Calculated properties

With GFN1-xTB (tight binding), we obtain for Ga4NP3 (P-4m2) (shear strain of +4.5% between the [100] and [001] directions) (remark: without LO-TO splitting) a highest-frequency Γ mode without LO–TO splitting of 387 cm⁻¹.
With r²SCAN+D3(BJ), we obtain for CuPt-ordered Ga2PAs (R3m) (remark: without LO-TO splitting) a highest-frequency Γ mode without LO–TO splitting of 363 cm⁻¹.
With DFT (PBEsol), we obtain for GeSn2N4 (Pm) (remark: without LO-TO splitting) a highest-frequency Γ mode without LO–TO splitting of 831 cm⁻¹.
With DFT (PBE), we obtain for ScAgO2 (P3m1) (remark: without LO-TO splitting) a highest-frequency Γ mode without LO–TO splitting of 714 cm⁻¹.
Calculations on Fe2SeS (P-6m2) (on the lattice of Ti2SeS) with DFT (PBE) (remark: without LO-TO splitting) yield a highest-frequency Γ mode without LO–TO splitting of 223 cm⁻¹.
In experiments on unstrained MgF2 (P42/mnm), the highest zone-centre phonon is 515 cm⁻¹ (polarized Raman scattering at room temperature). Calculations on fluorite MgF2 (-2% uniaxial strain parallel to [110]) with vdW-DF-cx (remark: without LO-TO splitting) yield a highest-frequency Γ mode without LO–TO splitting of 409 cm⁻¹.
Calculations on MoHf3N4 (Cmmm) with PET-MAD-S 1.6 (machine-learned potential) (remark: without LO-TO splitting) yield a highest-frequency Γ mode without LO–TO splitting of 551 cm⁻¹.
With DFT (PBEsol), we obtain for CdZn2O3 (P63mc) (+0.8% uniaxial strain along [0001]) (remark: without LO-TO splitting) a highest-frequency Γ mode without LO–TO splitting of 558 cm⁻¹.
Calculations on B2 CdAu ((001)-plane biaxial strain: +2.4%, cell clamped out of plane) with revPBE (remark: without LO-TO splitting) yield a highest-frequency Γ mode without LO–TO splitting of 104 cm⁻¹.
With CHGNet 0.3.0+D3(BJ) (machine-learned potential), we obtain for Cd2SeS (P-4m2) (+2% uniaxial strain along [100]) (remark: without LO-TO splitting) a highest-frequency Γ mode without LO–TO splitting of 226 cm⁻¹.
With SevenNet-l3i5 (machine-learned potential), we obtain for NbTa3 (Cmmm) (remark: without LO-TO splitting) a highest-frequency Γ mode without LO–TO splitting of 174 cm⁻¹.
Experimentally, ZnTe (F-43m) has a highest zone-centre phonon of 176.8 cm⁻¹ (inelastic neutron scattering at room temperature). With DFT (PBE), we obtain for hexagonal ZnTe (P63mc) (remark: without LO-TO splitting) a highest-frequency Γ mode without LO–TO splitting of 171 cm⁻¹.
Calculations on Zn2CaNSb (Pmmm) with DFT (PBEsol) (remark: without LO-TO splitting) yield a highest-frequency Γ mode without LO–TO splitting of 384 cm⁻¹.
When CdO (rocksalt, Fm-3m) is measured, the highest zone-centre phonon is 262 cm⁻¹ (infrared measurements). With DFT (PBEsol), we obtain for wurtzite CdO (P63mc) (remark: without LO-TO splitting) a highest-frequency Γ mode without LO–TO splitting of 432 cm⁻¹.
With MACE-MPA-0 (machine-learned potential), we obtain for Ga2Co3Rh2Fe3 (P4mm) (remark: without LO-TO splitting) a highest-frequency Γ mode without LO–TO splitting of 244 cm⁻¹.
Calculations on K3IBr2 (P-3m1) with DFT (LDA) (remark: without LO-TO splitting) yield a highest-frequency Γ mode without LO–TO splitting of 159 cm⁻¹.
With PET-OMat-S (machine-learned potential), we obtain for ordered Ti2Ge0.5Si0.5 (P-6m2) (remark: without LO-TO splitting) a highest-frequency Γ mode without LO–TO splitting of 339 cm⁻¹.
Calculations on half-Heusler SnPdTi (F-43m) with DFT (PBEsol) (remark: without LO-TO splitting) yield a highest-frequency Γ mode without LO–TO splitting of 221 cm⁻¹.
Calculations on CoMnB2 (Amm2) with PET-OMat-S (machine-learned potential) (remark: without LO-TO splitting) yield a highest-frequency Γ mode without LO–TO splitting of 703 cm⁻¹.
With vdW-DF-cx, we obtain for In2AlP3 (P-3m1) (remark: without LO-TO splitting) a highest-frequency Γ mode without LO–TO splitting of 260 cm⁻¹.
Experiment gives ZrSiO4 (zircon, tetragonal, I41/amd) a highest zone-centre phonon of 1008 cm⁻¹ (Raman spectroscopy). With PET-OMat-S+D3(BJ) (machine-learned potential), we obtain for ZrSiO4 (Cmmm) (remark: without LO-TO splitting) a highest-frequency Γ mode without LO–TO splitting of 836 cm⁻¹.
Calculations on AgNiAu2 (F-43m) with EAM (force field) (remark: without LO-TO splitting) yield a highest-frequency Γ mode without LO–TO splitting of 164 cm⁻¹.
Calculations on ordered Cd0.25Hg0.25Zn0.5S (Cm) with DFT (PBEsol) (remark: without LO-TO splitting) yield a highest-frequency Γ mode without LO–TO splitting of 325 cm⁻¹.
With MACE-MPA-0 (machine-learned potential), we obtain for Zr2LaNaO6 (P4/mmm) (remark: without LO-TO splitting) a highest-frequency Γ mode without LO–TO splitting of 772 cm⁻¹.
With DFT (PBE), we obtain for Mg3SSeTe (P3m1) (remark: without LO-TO splitting) a highest-frequency Γ mode without LO–TO splitting of 352 cm⁻¹.
Experimentally, SnMg2 (Fm-3m) has a highest zone-centre phonon of 221 cm⁻¹ (antifluorite, ceramic, 300 K, Raman spectroscopy). With MS2, we obtain for antifluorite SnMg2 (remark: without LO-TO splitting) a highest-frequency Γ mode without LO–TO splitting of 214 cm⁻¹.
With DFT (PBEsol), we obtain for ordered Cd0.25Mg0.75S0.75Te0.25 (P3m1) (remark: without LO-TO splitting) a highest-frequency Γ mode without LO–TO splitting of 372 cm⁻¹.
Calculations on ordered PbHf0.5Ti0.5O3 (I4mm) (pressure: 5 GPa) with DFT (r2SCAN) (remark: without LO-TO splitting) yield a highest-frequency Γ mode without LO–TO splitting of 851 cm⁻¹.
Calculations on a sheet of ZrS2 (-1% biaxial strain in its plane) with DFT (LDA) (remark: without LO-TO splitting) yield a highest-frequency Γ mode without LO–TO splitting of 358 cm⁻¹.
Calculations on cubic Na3PSe4 with DFT (PBE) (remark: without LO-TO splitting) yield a highest-frequency Γ mode without LO–TO splitting of 394 cm⁻¹.
Measurements on unstrained ZnO (P63mc) find a highest zone-centre phonon of 551.7 cm⁻¹ (single crystal, 10 K, inelastic neutron scattering). With PET-OMat-S+D3(BJ) (machine-learned potential), we obtain for wurtzite ZnO (P63mc) (+0.75% uniaxial strain along [11-20]) (remark: without LO-TO splitting) a highest-frequency Γ mode without LO–TO splitting of 528 cm⁻¹.
Calculations on Cs2TiCl3Br3 (R3m) (at 4.5 GPa) with DFT (PBEsol) (remark: without LO-TO splitting) yield a highest-frequency Γ mode without LO–TO splitting of 332 cm⁻¹.